Within PBE, PtAl3 in Pm-3n is found to have a density ρ of 7.41 g/cc, a cohesive energy of the solid of 4.47 eV per atom and a total density of states (TDOS) at E_F of 0.32 per eV per atom. Cr2VS3 in P6_3/mcm, hexagonal was studied in r2SCAN, where its atomic volume equals 16.0 Å³ per atom. Tl2Fe2Mo2O13 in P312 was studied in r2SCAN, where its density ρ equals 5.40 g/cc, its decomposition energy ΔE_d (compound minus competing phases) equals 45 meV atom⁻¹ and its cohesive energy of the solid equals 4.73 eV per atom. In experiments on TbCuS2 (P21/c), the volume is 18.56 Å³/atom (diffraction). Within r2SCAN, TbCuS2 in P21/c is found to have an atomic volume of 18.6 Å³ per atom. Experimentally, In2Se3 (alpha (3R), rhombohedral layered, R3m) has a band gap of 1.25 eV (300 K, scanning tunnelling spectroscopy). Within r2SCAN, In2Se3 in Cc, monoclinic is found to have a theoretical energy band gap of 1.07 eV. Bi2TeSI2 in Pmn2_1, orthorhombic was studied in HSE06+D3, where its E_f equals -0.40 eV per atom. Within PBEsol+DMFT at 600 K, layered Li2MnO3 in C2/m (double counting: following, kelvin: 600) is found to have a magnetic-ion contribution to the states at the poorer edge of the DMFT gap (0 if there is no gap or a wide band sets it) of 58 % and a mean long-time local moment on manganese in dynamical mean-field theory of 2.9 μB. MgNi3O4 in Pm-3m, cubic was studied in r2SCAN, where its E_f equals -1.64 eV per atom. Within HSE06, FrPdF3 in R-3m, rhombohedral is found to have a theoretical direct gap E_g^dir of 3.77 eV, a density ρ of 6.76 g/cc and a decomposition energy ΔE_d (compound minus competing phases) of 46 meV atom⁻¹. TaFeP in Pnma, orthorhombic was studied in PBE, where its atomic volume equals 12.7 Å³ per atom. Measurements on CdSiP2 (I-42d) find a bulk modulus of 97 GPa (chalcopyrite). Within r2SCAN, CdSiP2 in I-42d is found to have a bulk modulus K of 83 GPa. NaMnOF in P3m1, trigonal (transition: Néel) was studied in r2SCAN+U fit to orders, where its θ_CW (fit to energies of magnetic configurations) equals -742 K. delafossite CuNbN2 was studied in r2SCAN, where its density ρ equals 6.18 g/cc, its decomposition energy ΔE_d (compound minus competing phases) equals 137 meV atom⁻¹ and its cohesive energy of the solid equals 5.56 eV per atom. Within r2SCAN, Co2MnCrO6(OH)2 in P1 is found to have a bulk modulus K of 224 GPa. TlP6Cl in Cm, monoclinic was studied in r2SCAN+rVV10, where its magnetic moment per atom equals 0.00 μB/atom. Within r2SCAN+rVV10, CuZrF6 in P-1, triclinic is found to have an atomic volume of 13.2 Å³ per atom.